First-principles data

Formula; Symmetry; Case; Theory; Remark; Atomic volume [Å³/atom]; experiment
Ga2Al3As5; C2; -; GFN1-xTB (tight binding); -; 22.6; -
Ta2NbGe6; C222; -; DFT-HSE06; -; 16.0; -
In2AlGaS4; P1; -; PET-OMat-S (machine-learned potential); -; 26.8; -
IrCu2Al; I4/mmm; -; DFT-HSE06; -; 13.0; -
NiAu2; I4/mmm; -; EAM (force field); -; 15.1; -
Sn3Si4C3; R3m; under biaxial strain of +1% in the (0001) plane; DFT (LDA); -; 17.1; -
K4SiGeAs4; I222; -; PBEsol+D3(BJ); -; 27.9; -
Ti2WAl3; Cmmm; -; HSEsol+SOC; -; 15.3; -
CdS (cadmium sulfide); P3121; -; DFT-r2SCAN; -; 21.8; CdS (F-43m): volume 24.81 Å³/atom (diffraction)
AlN (aluminum nitride); Fm-3m; -; DFT-r2SCAN; -; 8.2; AlN (P63mc): volume 10.43 Å³/atom (diffraction)
Fe2CoGe; C2/m; -; DFT-PBEsol; doubtful: it relaxed to a cell whose proportions differ from the given one's by over 8%; 11.3; -
CuAu2Zn; P4mm; -; PET-OMat-S (machine-learned potential); -; 15.6; -